We ran r²SCAN+rVV10 on MgMnCuPt intermetallic (space group F-43m) (remark: not the ground state) and found that its energy of formation is -0.44 eV/atom.
When ordered Ti0.5Zr0.5S1.75Se0.25 (space group P3m1) (on the lattice of Hf2Zr2S7Se) is calculated with PBEsol (remark: doubtful: the gap is so narrow that the bands may be crossed or inverted), the computed smallest direct gap is 0.081 eV.
When palladium niobium selenide (PdNb2Se6) (space group C2/m) (-0.5% biaxial strain in the (100) plane) is calculated with SG4, the computed band gap is 0.00 eV.
We ran r2SCAN on barium bismuth oxide (Ba7Bi3O2) (space group I4/mmm) and found that its lattice constant a is 5.368 Å, its lattice constant c is 29.58 Å, its density is 6.312 g/cm³ and its mean distance to the nearest neighbour is 3.017 Å.
When AgIrPt4Al8 (space group P2/m) is calculated with PBEsol, the lowest optical phonon at the zone centre (negative if imaginary) is 70.65 cm⁻¹.
We ran r2SCAN on molybdenum chromium nitride (Mo2CrN) (space group P63/mmc) and found that its density of states within about 0.2 eV of the Fermi level is 0.592 states/eV per atom, its spin polarisation near the Fermi level is 50.23 % and its largest spin moment on one atom is 3.104 μB.
When magnesium beryllium selenide (MgBeSe2) (space group I-42d) is calculated with BEEF-vdW, the volume is 21.9 Å³/atom.
We ran HSE06+D3(BJ) on C13H10N4O5 (space group C2) and found that its computed smallest direct gap is 2.954 eV.
We ran HSE06 on chalcopyrite AgGaS2 (space group I-42d) and found that its energy of formation is -0.63 eV/atom. Experimentally, it has a formation enthalpy of -302.8 kJ/mol (298 K, EMF).
We ran evGW0@r²SCAN on aluminum niobium oxide (AlNbO4) (space group P21212) (+1% biaxial strain in the (100) plane, other dimensions held) and found that its computed smallest direct gap is 4.448 eV.
We ran BEEF-vdW on titanium telluride (Ti7Te) (space group Fm-3m) and found that its density of states within about 0.2 eV of the Fermi level is 1.410 states/eV per atom.
When CdMoN2 (space group P63mc) is calculated with PET-MAD-S 1.6 (machine-learned potential), the volume is 12.0 Å³/atom.
We ran MACE-MPA-0 (machine-learned potential) on DyPdCu3Au (space group R3m) and found that its elastic constant C44 is 41.59 GPa, its Poisson's ratio (Hill average) is 0.342, its longitudinal speed of sound in a polycrystal is 3.712 km/s, its transverse speed of sound in a polycrystal is 1.820 km/s and its elastic Debye temperature is 241.3 K.
We ran PBEsol on Cd3SbCl3 (space group Pm) and found that its transverse speed of sound in a polycrystal is 1.148 km/s and its elastic Debye temperature is 119.2 K.
When Mn2GeBr6 (space group C2/m) is calculated with r²SCAN+rVV10, the lattice constant a is 16.82 Å, the lattice constant b is 3.882 Å, the lattice constant c is 7.761 Å, the density is 4.437 g/cm³, the mean distance to the nearest neighbour is 2.697 Å and the β of the conventional cell is 102.2 °.
We ran r2SCAN on cobalt platinum silicide (Co3Pt2Si5) (space group P4/mmm) and found that its density of states within about 0.2 eV of the Fermi level is 0.596 states/eV per atom.
When NaBBr4 (space group Cmcm) is calculated with LDA, the hole mass (harmonic mean over directions) is 1.933 m_e.
When B4SbAs3 (space group P-43m) is calculated with PBEsol, the Poisson's ratio (Hill average) is 0.162, the Vickers hardness (empirical estimate) is 17.03 GPa, the longitudinal speed of sound in a polycrystal is 7.120 km/s, the transverse speed of sound in a polycrystal is 4.523 km/s and the elastic Debye temperature is 604.8 K.
When ordered Hg0.5Cd0.5Se0.5Te0.5 (space group P3m1) is calculated with r2SCAN, the volume is 32.4 Å³/atom.
When Na2Nb2Se3S (space group P3m1) is calculated with MACE-MPA-0 (machine-learned potential), the energy of formation is -1.07 eV/atom.
We ran PBEsol on ordered CsSrP0.5As0.5 (space group P4mm) and found that its bulk modulus is 20 GPa.
When Cs6BiSbSe6 (space group R3m) (on the lattice of Cs6BiSbTe6) is calculated with HSE06, the computed band gap is 2.51 eV.
We ran HSE06 on ordered In0.5Al0.5P0.5Sb0.5 (space group P-4m2) (on the lattice of InGaPSb) and found that its computed smallest direct gap is 0.958 eV.
When Hf4MoCN4 (space group I4mm) is calculated with PBEsol, the energy of formation is -1.48 eV/atom.
When Pb3SnSeTe2S (space group C2) is calculated with r2SCAN, the mean electron mass is 0.19 m_e.
When titanium carbide (TiC) (space group P-6m2) is calculated with PBEsol, the volume is 10.5 Å³/atom. In the lab, TiC (Fm-3m) shows a volume of 10.13 Å³/atom (diffraction).
We ran rMS-RPBEl on calcium palladium phosphide (CaPdP) (space group P63/mmc) and found that its density of states within about 0.2 eV of the Fermi level is 0.557 states/eV per atom.
We ran PBEsol on Ru3OsTe4Se4 (space group C2/m) (+1.5% uniaxial strain along [100]) and found that its volume is 20.7 Å³/atom.
We ran PBEsol on Sc4CoCu3 (space group P4/mmm) and found that its energy of formation is -0.28 eV/atom.
When barium titanium tin oxide (Ba2TiSnO6) (space group P4/mmm) (+5.4% shear strain between [001] and [110]) is calculated with HSE06 (remark: doubtful), the hole mass (harmonic mean over directions) is 1.116 m_e.
When VCuIn2 intermetallic (space group P4/mmm) is calculated with r2SCAN, the volume is 16.9 Å³/atom.
When CO2 (space group P42/mnm) (at 3 GPa) is calculated with HSE06+D3 (remark: doubtful: two programs disagree under rVV10), the change in volume is -18.70 %.